Simulation summary

PET-OMat-S (machine-learned potential) gives Y3ScAg2 (space group P4/mmm) a ΔEf of -0.2 eV atom⁻¹.
DFT-PBEsol gives elpasolite Cs2NaUCl6 a ΔEf of -1.9 eV atom⁻¹. In experiments on it, the formation enthalpy is -2200 kJ/mol (298.15 K, solution calorimetry).
DFT-PBEsol predicts that Sn2Ge2SeTe3 (space group Cm, No. 8) has a ΔEf of -0.2 eV atom⁻¹.
DFT-r2SCAN predicts that Ga3Al2AsNP3 (space group C2221) has a ΔEf of -0.6 eV atom⁻¹.
DFT-r2SCAN gives Cu2Ru3O8 (space group C2/m, No. 12) a ΔEf of -1.0 eV atom⁻¹.
vdW-DF3-opt1 predicts that Ta4Mo3Ir (space group Pmmm, No. 47) (remark: doubtful: it includes the strain energy of another functional's geometry) has a ΔEf of -0.3 eV atom⁻¹.
mBEEF gives Zr2Ir6B (space group Fm-3m, No. 225) a ΔEf of -0.8 eV atom⁻¹.
DFT-PBEsol predicts that Cd4FeOTe4 (space group I-4, No. 82) has a ΔEf of -0.3 eV atom⁻¹.
GAM predicts that a nanosheet of In8Te3Se3S2 (remark: doubtful: it includes the strain energy of another functional's geometry) has a ΔEf of -0.3 eV atom⁻¹.
r2SCAN+D3(BJ)-ATM gives Cs2KLi3Se3O12 (space group Imm2, No. 44) a ΔEf of -1.6 eV atom⁻¹.
DFT-PBEsol predicts that Cd2Sn2Bi3Sb (space group C2, No. 5) has a ΔEf of 0.1 eV atom⁻¹.
DFT (LDA) predicts that Cs3RbBa4As2Sb2 (space group I4mm, No. 107) (remark: doubtful: it includes the strain energy of another functional's geometry) has a ΔEf of -0.7 eV atom⁻¹.
MS-B86bl gives Sn2TiO4 (space group P4_2/mbc, No. 135) (remark: doubtful: it includes the strain energy of another functional's geometry) a ΔEf of -1.9 eV atom⁻¹.
DFT-r2SCAN predicts that Er2Ru3AuSn2 (space group P-4m2, No. 115) has a ΔEf of -0.5 eV atom⁻¹.
r2SCAN+rVV10 predicts that Li2H8AsPC2O6 (space group P21) has a ΔEf of -1.2 eV atom⁻¹.
MACE-MPA-0 (machine-learned potential) gives FeCo4Pt5 (space group Pmmm) a ΔEf of -0.1 eV atom⁻¹.
DFT-HSE06 gives La3CoGa3Ge2 (space group P-62m, No. 189) (remark: doubtful: it includes the strain energy of another functional's geometry) a ΔEf of -0.7 eV atom⁻¹.
WC predicts that Sr4MgZn3 (space group I4/mmm) (remark: doubtful: it includes the strain energy of another functional's geometry) has a ΔEf of -0.1 eV atom⁻¹.
SCAN gives BaAs (space group P-62m) (remark: doubtful: it includes the strain energy of another functional's geometry) a ΔEf of -1.3 eV atom⁻¹.
DFT-PBEsol predicts that MgYSc2Zn4 (space group R-3m, No. 166) has a ΔEf of -0.3 eV atom⁻¹.
DFT-PBEsol gives Ca4Bi4O8IBr3 (space group Cm, No. 8) a ΔEf of -2.0 eV atom⁻¹.
N12 predicts that Fe8Al2Si (space group C2/m, No. 12) (remark: doubtful: it includes the strain energy of another functional's geometry) has a ΔEf of -0.3 eV atom⁻¹.
DFT-PBEsol gives Ti2Ni (space group Cmcm, No. 63) a ΔEf of -0.3 eV atom⁻¹. When Ti2Ni (Fd-3m) is measured, the formation enthalpy is -75.8 kJ/mol (give or take 0.018, by solution calorimetry).
MACE-MPA-0+D3(BJ) (machine-learned potential) gives GaAlSeS (space group P-3m1, No. 164) a ΔEf of -0.7 eV atom⁻¹.
r2SCAN+D3(BJ) predicts that PdNb2S4Se2 (space group C2/m, No. 12) has a ΔEf of -1.0 eV atom⁻¹.
r2SCAN+SOC predicts that Ir3Si2 (space group P-3m1) has a ΔEf of -0.6 eV atom⁻¹.
SevenNet-0 (machine-learned potential) predicts that Ti4CoNi3 (space group Amm2) has a ΔEf of -0.4 eV atom⁻¹.
DFT-PBEsol gives TaAl (space group I4_1/amd, No. 141) a ΔEf of -0.2 eV atom⁻¹. Experimentally, TaAl (phase not stated) has a formation enthalpy of -0.416 eV/atom (298 K).
DFT-PBEsol predicts that zirconium monogermanide (space group Pnma, No. 62) has a ΔEf of -0.9 eV atom⁻¹.
DFT-HSE06 predicts that In2PAs (space group Pmc2_1, No. 26) has a ΔEf of -0.3 eV atom⁻¹.
PET-OMat-S (machine-learned potential) gives HfTa4Ir5 (space group P4/mmm) a ΔEf of -0.6 eV atom⁻¹.
OFR2 predicts that YHOSe (space group P2_1/m, No. 11) (remark: doubtful: it includes the strain energy of another functional's geometry) has a ΔEf of -2.1 eV atom⁻¹.